Simulation summary

Q: What does DFT-r2SCAN give for PdNiO2 [R-3m] (-0.5% biaxial strain in the (0001) plane) (remark: without LO-TO splitting)?
A: The highest zone-center phonon is 628 cm-1.

Task: estimate the DFT-PBEsol result for CaPd2Ga3 [P6/mmm] (remark: without LO-TO splitting).
Answer: highest zone-center phonon 263 cm-1

Q: What does PET-MAD-S 1.6+D3(BJ) (machine-learned potential) give for AuPbAs [R3m, #160] (remark: without LO-TO splitting)?
A: The highest zone-center phonon is 255 cm-1.

Q: What does DFT-r2SCAN give for ZnSc2SeS3 [Cm] (remark: without LO-TO splitting)?
A: The highest zone-center phonon is 346 cm-1.

Q: What does optB88-vdW give for 4H-Ag [P63/mmc] (-1% biaxial strain in the (0001) plane) (remark: without LO-TO splitting)?
A: The highest zone-center phonon is 182 cm-1.

Q: What does DFT-PBEsol give for Pb4CdTe5 [R-3m, #166] (remark: without LO-TO splitting)?
A: The highest zone-center phonon is 119 cm-1.

Q: What does DFT-PBEsol give for ZnTl2SnP4 [I-42m, #121] (remark: without LO-TO splitting)?
A: The highest zone-center phonon is 327 cm-1.

Q: What does DFT-PBEsol give for SnGeSi4 [P3m1, #156] (remark: without LO-TO splitting)?
A: The highest zone-center phonon is 479 cm-1.

Q: What does PET-MAD-S 1.6 (machine-learned potential) give for ordered Cd0.5Hg0.5S0.5Te0.5 [Pmm2, #25] (remark: without LO-TO splitting)?
A: The highest zone-center phonon is 252 cm-1.

Task: estimate the DFT-r2SCAN result for CsRb2Au3P2 [R-3m] (remark: without LO-TO splitting).
Answer: highest zone-center phonon 323 cm-1

As measured, unstrained CrSi2 (P6422) has a highest zone-centre phonon of 456 cm⁻¹ (single crystal, 295 K, circularly polarised Raman).
Q: What does DFT-r2SCAN give for C40 chromium disilicide [P6222, #180] (+1.5% uniaxial deformation along [11-20]) (remark: without LO-TO splitting)?
A: The highest zone-center phonon is 491 cm-1.

Task: estimate the DFT-r2SCAN result for MoRu3 [P63/mmc, #194] (lattice parameters set to MoCo3 values) (remark: without LO-TO splitting).
Answer: highest zone-center phonon 376 cm-1

Task: estimate the PET-OMat-S (machine-learned potential) result for CaCd3ZnTe5 [R3m, #160] (remark: without LO-TO splitting).
Answer: highest zone-center phonon 217 cm-1

Q: What does MACE-MPA-0 (machine-learned potential) give for ScBiS2 [C2/c, #15] (-0.8% uniaxial deformation along [010]) (remark: without LO-TO splitting)?
A: The highest zone-center phonon is 326 cm-1.

Task: estimate the DFT-PBEsol result for chalcopyrite silver thioaluminate (remark: without LO-TO splitting).
Answer: highest zone-center phonon 435 cm-1

Q: What does DFT-PBEsol give for Li2ScGaS4 [I-4, #82] (remark: without LO-TO splitting)?
A: The highest zone-center phonon is 363 cm-1.